PbSiGe2 (Pmm2), ε_[100] = -1.6%, uniaxial
functional: PBE+SOC
density of states within about 0.2 eV of the Fermi energy: 0.088 states/eV per atom

BiSb3Se2Te4 (Imm2), at 0.5 GPa
functional: DFT-PBEsol
density of states within about 0.2 eV of the Fermi energy: 0.594 states/eV per atom

WTiSi2 (Pmc21)
functional: DFT-PBEsol
density of states within about 0.2 eV of the Fermi energy: 0.696 states/eV per atom

LiSn2Si4 (Amm2)
functional: r2SCAN+rVV10
remark: doubtful
density of states within about 0.2 eV of the Fermi energy: 0.386 states/eV per atom

C15 MgCu2
functional: RPBE
density of states within about 0.2 eV of the Fermi energy: 0.408 states/eV per atom

SrAu2As2 (P4/nmm)
functional: DFT-PBE
density of states within about 0.2 eV of the Fermi energy: 0.374 states/eV per atom

FeInGaO4 (R3m)
functional: DFT-PBE
remark: not the ground state
density of states within about 0.2 eV of the Fermi energy: 0.427 states/eV per atom
spin polarization near the Fermi level: -92.76 %
max. atomic spin moment ms: 3.353 μ_B

SnGe (Pmma)
functional: DFT-r2SCAN
remark: doubtful
density of states within about 0.2 eV of the Fermi energy: 0.060 states/eV per atom

TaNbAsBi (Imm2), at 7.5 GPa
functional: LDA (VWN)
density of states within about 0.2 eV of the Fermi energy: 0.262 states/eV per atom
average Fermi velocity: 4.082 10⁵ m/s

alpha-manganese telluride, uniaxially strained by -4.5% along [0001], zero transverse strain
functional: PW91
remark: doubtful
density of states within about 0.2 eV of the Fermi energy: 0.151 states/eV per atom

C15 CaPd2 (Fd-3m)
functional: DFT-r2SCAN
density of states within about 0.2 eV of the Fermi energy: 0.495 states/eV per atom

Zr2Ta2WRe (C2/m)
functional: DFT-r2SCAN
density of states within about 0.2 eV of the Fermi energy: 0.575 states/eV per atom

cesium (Cs) (Im-3m), uniaxially strained by -2.4% along [001], zero transverse strain
functional: DFT-r2SCAN
density of states within about 0.2 eV of the Fermi energy: 1.183 states/eV per atom
average Fermi velocity: 6.089 10⁵ m/s

SbAlP2 (P-4m2)
functional: MS2
density of states within about 0.2 eV of the Fermi energy: 0.384 states/eV per atom
average Fermi velocity: 5.350 10⁵ m/s

Hf2ZrCN2 (P-3m1)
functional: DFT-PBEsol
density of states within about 0.2 eV of the Fermi energy: 0.275 states/eV per atom

Mn3Ge (Pm-3m)
functional: LDA (VWN)
density of states within about 0.2 eV of the Fermi energy: 1.228 states/eV per atom
average Fermi velocity: 1.769 10⁵ m/s
spin polarization near the Fermi level: 61.25 %
max. atomic spin moment ms: 1.665 μ_B
experiment: ordered moment 0.87 μB (powder, for Mn, saturation magnetisation per Mn)

TaNi3 (Pmmn), ε_[001] = -3.6%, uniaxial
functional: DFT-PBE
density of states within about 0.2 eV of the Fermi energy: 0.621 states/eV per atom

HfWN (P31m), (11-20) in-plane biaxial strain of +2.4%, no out-of-plane cell relaxation
functional: DFT (LDA)
density of states within about 0.2 eV of the Fermi energy: 0.305 states/eV per atom
strain-induced change in total energy: 30.49 meV atom⁻¹
mean in-plane normal stress in the tension-positive convention: 14.93 GPa

Ga2B2N3P (Pmm2)
functional: DFT (LDA)
density of states within about 0.2 eV of the Fermi energy: 0.207 states/eV per atom

IrGe (Pnma), biaxially strained by -1% in the (001) plane
functional: WC
density of states within about 0.2 eV of the Fermi energy: 0.536 states/eV per atom

MnNi2P (Fm-3m)
functional: DFT-PBE
density of states within about 0.2 eV of the Fermi energy: 0.609 states/eV per atom
average Fermi velocity: 3.716 10⁵ m/s
spin polarization near the Fermi level: 3.36 %
max. atomic spin moment ms: 3.444 μ_B

PtMoSeTe3 (P3m1)
functional: rev-vdW-DF2
density of states within about 0.2 eV of the Fermi energy: 0.424 states/eV per atom

hcp gold (P63/mmc)
functional: vdW-DF-cx
density of states within about 0.2 eV of the Fermi energy: 0.294 states/eV per atom
average Fermi velocity: 13.20 10⁵ m/s

TiVO4 (I-4m2), input structure: Imm2
functional: DFT (LDA)
density of states within about 0.2 eV of the Fermi energy: 0.533 states/eV per atom
spin polarization near the Fermi level: 83.35 %
max. atomic spin moment ms: 0.788 μ_B

AgCuIn2 (Pmm2), at 4 GPa
functional: DFT (LDA)
density of states within about 0.2 eV of the Fermi energy: 0.264 states/eV per atom
average Fermi velocity: 9.595 10⁵ m/s

δ1-molybdenum mononitride, biaxially strained by +2.4% in the (0001) plane
functional: DFT-PBEsol
density of states within about 0.2 eV of the Fermi energy: 0.552 states/eV per atom
average Fermi velocity: 6.098 10⁵ m/s
strain-induced change in total energy: 22.85 meV atom⁻¹
mean in-plane normal stress in the tension-positive convention: 15.28 GPa

bismuth disulfide (BiS2) (P-3m1)
functional: PBE+D3(BJ)
remark: doubtful: it relaxed to a cell whose proportions differ from the given one's by over 8%
density of states within about 0.2 eV of the Fermi energy: 0.585 states/eV per atom
average Fermi velocity: 5.984 10⁵ m/s
relative energy E_rel (reference: C2/m structure): 234.3 meV atom⁻¹

niobium dioxide (NbO2) (I41/amd), biaxially strained by -0.5% in the (001) plane
functional: PBE+D3(BJ)-ATM
density of states within about 0.2 eV of the Fermi energy: 0.241 states/eV per atom
strain-induced change in total energy: 1.248 meV atom⁻¹
mean in-plane normal stress in the tension-positive convention: -3.599 GPa

Mg2LiPd (Fm-3m)
functional: DFT-PBE
density of states within about 0.2 eV of the Fermi energy: 0.405 states/eV per atom
average Fermi velocity: 8.301 10⁵ m/s

rock salt indium arsenide
functional: DFT-PBE
density of states within about 0.2 eV of the Fermi energy: 0.564 states/eV per atom
average Fermi velocity: 8.398 10⁵ m/s

NbW2S5Se, two-dimensional crystal, +3% uniaxial strain along the shortest lattice vector
functional: DFT-PBE
density of states within about 0.2 eV of the Fermi energy: 0.327 states/eV per atom
strain-induced change in total energy: 9.472 meV atom⁻¹
σ2D (uniaxial, tensile positive): 3.222 N/m

Hf4CN3 (R-3m)
functional: DFT (LDA)
density of states within about 0.2 eV of the Fermi energy: 0.272 states/eV per atom